cubic AlZnAgTi [F$\bar{4}$3m, No. 216] by r2SCAN => intrinsic resistivity at 300 K 43.6 μΩ cm
hexagonal VZrN$_2$ [P$\bar{6}$, No. 174] by HISS => near-Fermi-level density of states (DOS, window half-width ≈ 0.4 eV) 0.306 states/eV per atom
trigonal SnCdMgS$_3$ [P3m1, No. 156] by LDA+SOC => theoretical bandgap 0.49 eV
PrYO2 [R-3m] by MACE-MPA-0 (machine-learned potential) => formation energy per atom -2.90 eV/atom
orthorhombic Al$_3$Mo$_2$Mn [Cmmm, No. 65] by HSE06 (remark: not the ground state) => theoretical bandgap 0.00 eV
ilmenite-type TiZnO$_3$ [R$\bar{3}$, No. 148], +1.5% uniaxial strain along [0001] by r2SCAN+D3(BJ)-ATM => theoretical minimum direct band gap 3.497 eV; vs lab value: unstrained TiZnO3 (R-3): band gap = 3.06 eV
CuAl2BiSe2 [I-4m2] by PBEsol+D3(BJ) (remark: doubtful: it includes the strain energy of another functional's geometry) => formation energy per atom -0.20 eV/atom
tetragonal CuAg$_2$RbS$_2$ [I4/mmm, No. 139], on the lattice of RbNa2CuS2 by HSE06 => lowest zone-centre optic mode frequency (negative when imaginary) -40.59 cm^-1
tetragonal La$_3$O$_4$Br [P4/mmm, No. 123] by MACE-MPA-0 (machine-learned potential) (remark: without LO-TO splitting) => maximum zone-center phonon frequency (no LO-TO splitting) 502 cm^-1
MgZn5O6 [P31m] by PET-OMAD-S (machine-learned potential) => mean κ$_{lat}$ (T = 300 K) 25.50 W m-1 K-1, κ$_L$ perpendicular to c at 300 K 23.44 W m-1 K-1, c-axis κ$_{lat}$ at 300 K 29.61 W m-1 K-1, isotropic average of the lattice thermal conductivity tensor at 300 K in the absence of isotopic disorder 27.57 W m-1 K-1
tetragonal MnLaGe [P4/nmm, No. 129] by WC (remark: doubtful: it includes the strain energy of another functional's geometry) => formation energy per atom -0.44 eV/atom
rock-salt PbSe [Fm$\bar{3}$m, No. 225] by LDA => volume 27.5 Å³ per atom; vs lab value: volume = 28.45 Å³/atom (120 K, diffraction)
orthorhombic Ba$_5$Sb$_4$ [Cmce, No. 64] by PBEsol => volume 39.4 Å³ per atom
monoclinic TiAg$_2$BaF$_8$ [P2/m, No. 10], at 8 GPa by PBEsol (remark: without LO-TO splitting) => maximum zone-center phonon frequency (no LO-TO splitting) 601 cm^-1
I8Br3Cl [P1] by DD-r2SCANH => theoretical bandgap 2.58 eV
monoclinic Ag$_2$CuK$_3$C$_6$ [C2/m, No. 12] by PBEsol (remark: doubtful: it relaxed to a cell whose proportions differ from the given one's by over 8%) => hole effective mass (harmonic mean over directions) 1.124 mₑ, shear modulus (VRH average) 16.68 GPa, E$_{VRH}$ 42.93 GPa, highest Γ-point phonon frequency of the simulation cell 1975 cm^-1, formation energy referenced to the P4/mmm phases of KCuC$_2$ and KAgC$_2$ 0.931 meV per atom, Poisson's ratio ν$_H$ in the Hill approximation 0.287
hexagonal In$_3$PdCu$_2$Y$_3$ [P$\bar{6}$2m, No. 189] by r2SCAN => volume 21.3 Å³ per atom
hexagonal AlCdB$_4$ [P6/mmm, No. 191] by PBEsol (remark: without LO-TO splitting) => maximum zone-center phonon frequency (no LO-TO splitting) 906 cm^-1
cubic AgCo$_4$Nb [F$\bar{4}$3m, No. 216] by PBEsol+SOC => near-Fermi-level density of states (DOS, window half-width ≈ 0.2 eV) 1.412 states/eV per atom, largest local spin magnetic moment μ$_{spin}$ 0.869 Bohr magnetons, largest orbital moment magnitude on any atom 0.060 Bohr magnetons
Ge3SSeTe4 [P3m1, #156], with the lattice vectors of Hf3SSeTe4 by rVV10 => near-Fermi-level density of states (DOS, window half-width ≈ 0.2 eV) 0.757 states/eV per atom
RhCu2Al3 [P4/mmm] by PET-OMat-S (machine-learned potential) (remark: without LO-TO splitting) => maximum zone-center phonon frequency (no LO-TO splitting) 341 cm^-1
monoclinic V$_2$GaCrO$_8$ [C2/m, No. 12] by SevenNet-l3i5 (machine-learned potential) => bulk modulus 87 GPa
rhombohedral Al$_7$N$_4$Sb$_3$ [R3m, No. 160] by SevenNet-0 (machine-learned potential) (remark: without LO-TO splitting) => maximum zone-center phonon frequency (no LO-TO splitting) 666 cm^-1
LiBr [P42/mnm] by HSE06 => theoretical minimum direct band gap 6.212 eV; vs lab value: LiBr (NaCl structure, Fm-3m): band gap = 7.6 eV